Calculated properties

Crystal; Symmetry; System; Theory; Remark; Result; measured
AlGaPd₂Zn₄; P-6m2; -; mBEEF; doubtful: it includes the strain energy of another functional's geometry; ΔHf -0.44 eV/atom; -
ScTi2VO6; R3; R3 order with 88% unlike pairs; r²SCAN; -; magnetic moment per atom 0.40 μ_B/atom; -
Kr; Fm-3m; at 1 GPa; HSE06+D3; -; "a 5.540 angstrom; volumetric mass density 3.273 g/cm³; mean nearest-neighbor separation 3.918 angstrom; shortest Kr–neighbor distance in the first coordination shell 3.918 angstrom; maximum first-shell Kr–neighbour separation r_max 3.918 angstrom; relative volume change -22.04 %"; Kr (fcc, Fm-3m) at ambient pressure: a = 5.706 Å, density = 2.826 g/cm³ (solid)
Mn₆Te₅S; R3; +1.6% uniaxial strain along [11-20]; PBEsol+DMFT; -; "maximum PM-phase persistent d-shell moment 4.780 Bohr magnetons; highest instantaneous on-site magnetic moment of the d electrons 4.803 Bohr magnetons"; -
PdK₂S₂; Cmc2₁; -; HSE; -; computed band gap 2.32 eV; -
MoB; I41/amd; -4.5% uniaxial strain along [001]; MACE-MPA-0 (machine-learned potential); -; V/N 10.2 Å3/atom; unstrained MoB (I41/amd): volume = 10.23 Å³/atom (diffraction)
CoMnF₆; R-3; -; HSE; -; computed band gap 2.23 eV; -
Ni3Ge4; R-3m; -; GGA-PBEsol; -; density of electronic states g(E) within roughly 0.2 eV on either side of the Fermi level 0.351 states/eV per atom; -
BiI; F-43m; -; LDA (VWN); -; "density of electronic states g(E) within roughly 0.2 eV on either side of the Fermi level 1.177 states/eV per atom; average band velocity magnitude at EF 3.586 10⁵ m/s"; -
PdFeS₂; P-6m2; -; r²SCAN; -; "volumetric mass density 5.886 g/cm³; mean nearest-neighbor separation 2.282 angstrom; a 3.161 angstrom; lattice constant c 7.380 angstrom; avg. NN distance at the Fe site (6 neighbors) 2.311 angstrom"; -
Ta₂O₅; Pnma; -; GGA-PBEsol; -; V/N 13.9 Å3/atom; Ta2O5 (Pmmm): volume = 12.73 Å³/atom (diffraction)
AlCr; Fd-3m; -; r2SCAN+rVV10; -; highest spin moment of any atom 2.832 Bohr magnetons; -